Task: estimate the DFT-r2SCAN result for C24H20AsI (I-4).
Answer: r2SCAN band gap before spin-orbit correction 2.42 eV

Q: What does DFT-r2SCAN give for C₁₀H₁₆O₂ (Cc)?
A: The r2SCAN band gap before spin-orbit correction is 3.99 eV.

Task: estimate the DFT-r2SCAN result for C₁₇H₁₃ClN₂O (P1̄).
Answer: r2SCAN band gap before spin-orbit correction 2.54 eV

Q: What does DFT-r2SCAN give for Li1 N1 O1 Si1 (Pca2₁)?
A: The r2SCAN band gap before spin-orbit correction is 6.16 eV.

Q: What does DFT-r2SCAN give for As1 Ba2 F7 (C2/c)?
A: The r2SCAN band gap before spin-orbit correction is 5.99 eV.

Task: estimate the DFT-r2SCAN result for F4 Pb1 Rb1 Tl1 (I4mm).
Answer: r2SCAN band gap before spin-orbit correction 3.77 eV

Task: estimate the DFT-r2SCAN result for Sr3MgTa2O9 (P-3m1).
Answer: r2SCAN band gap before spin-orbit correction 3.87 eV

Q: What does DFT-r2SCAN give for Mo1 O6 Y2 (I4₁/acd)?
A: The r2SCAN band gap before spin-orbit correction is 2.72 eV.

Task: estimate the DFT-r2SCAN result for La2 Lu1 O7 Sb1 (Imma).
Answer: r2SCAN band gap before spin-orbit correction 3.16 eV

Task: estimate the DFT-r2SCAN result for Au3 Nb1 Se2 Te2 (Cmm2).
Answer: r2SCAN band gap before spin-orbit correction 1.05 eV

Experimentally, SiO2 (phase not stated) has a band gap of 9.2 eV.
Q: What does DFT-r2SCAN give for SiO2 (C2221)?
A: The r2SCAN band gap before spin-orbit correction is 6.33 eV.

Task: estimate the DFT-r2SCAN result for C6H13N15O5 (P-1).
Answer: r2SCAN band gap before spin-orbit correction 3.03 eV

Task: estimate the DFT-r2SCAN result for C₂₀H₂₀CuF₆N₄P (I4̄).
Answer: r2SCAN band gap before spin-orbit correction 2.09 eV

Q: What does DFT-r2SCAN give for Ba1 Bi1 Li1 Se3 (P2₁/m)?
A: The r2SCAN band gap before spin-orbit correction is 1.82 eV.

Task: estimate the DFT-r2SCAN result for La1 N2 P1 (C2/c).
Answer: r2SCAN band gap before spin-orbit correction 1.08 eV

Q: What does DFT-r2SCAN give for C₆H₄N₂S₃ (Cc)?
A: The r2SCAN band gap before spin-orbit correction is 3.09 eV.

Task: estimate the DFT-r2SCAN result for K3AuSe13 (P2/c).
Answer: r2SCAN band gap before spin-orbit correction 0.89 eV

Task: estimate the DFT-r2SCAN result for Ba3 In2 O11 Zn5 (F4̄3m).
Answer: r2SCAN band gap before spin-orbit correction 2.29 eV

Q: What does DFT-r2SCAN give for C₈H₄O₄Zn (P2₁/c)?
A: The r2SCAN band gap before spin-orbit correction is 3.85 eV.

In experiments on P0.5As0.5 (alloy, Cmce), the band gap is 0.26 eV (absorption edge from polarised infrared reflection).
Task: estimate the DFT-r2SCAN result for As1 P1 (C2/m).
Answer: r2SCAN band gap before spin-orbit correction 0.12 eV

Q: What does DFT-r2SCAN give for C10H8N2O2S (P-1)?
A: The r2SCAN band gap before spin-orbit correction is 2.68 eV.

Task: estimate the DFT-r2SCAN result for Ag3 Sb4 Sc3 (I4̄3d).
Answer: r2SCAN band gap before spin-orbit correction 0.55 eV

Q: What does DFT-r2SCAN give for Ac1 K2 Te4 Y1 (P2/m)?
A: The r2SCAN band gap before spin-orbit correction is 1.86 eV.

Q: What does DFT-r2SCAN give for F5 Rb1 Tl4 (I4/m)?
A: The r2SCAN band gap before spin-orbit correction is 3.12 eV.

Task: estimate the DFT-r2SCAN result for As1 Au3 S3 (R3c).
Answer: r2SCAN band gap before spin-orbit correction 1.82 eV

Task: estimate the DFT-r2SCAN result for C₁₄H₁₄Cl₂N₂O₄Zn (C2/c).
Answer: r2SCAN band gap before spin-orbit correction 3.33 eV

Q: What does DFT-r2SCAN give for Br7 Cs1 In2 Sn2 (Imm2)?
A: The r2SCAN band gap before spin-orbit correction is 1.56 eV.

Task: estimate the DFT-r2SCAN result for ordered Cs₀.₂₅Na₀.₇₅Li₃GeO₄ (I4/m).
Answer: r2SCAN band gap before spin-orbit correction 4.72 eV

Task: estimate the DFT-r2SCAN result for Br2 Se2 (P2₁/c).
Answer: r2SCAN band gap before spin-orbit correction 1.81 eV

Q: What does DFT-r2SCAN give for F3 Li1 Pd1 (Immm)?
A: The r2SCAN band gap before spin-orbit correction is 0.17 eV.

Q: What does DFT-r2SCAN give for BaUZrO6 (P-31c)?
A: The r2SCAN band gap before spin-orbit correction is 2.50 eV.

Task: estimate the DFT-r2SCAN result for C₈H₁₄MgN₄O₈ (P2₁/c).
Answer: r2SCAN band gap before spin-orbit correction 4.09 eV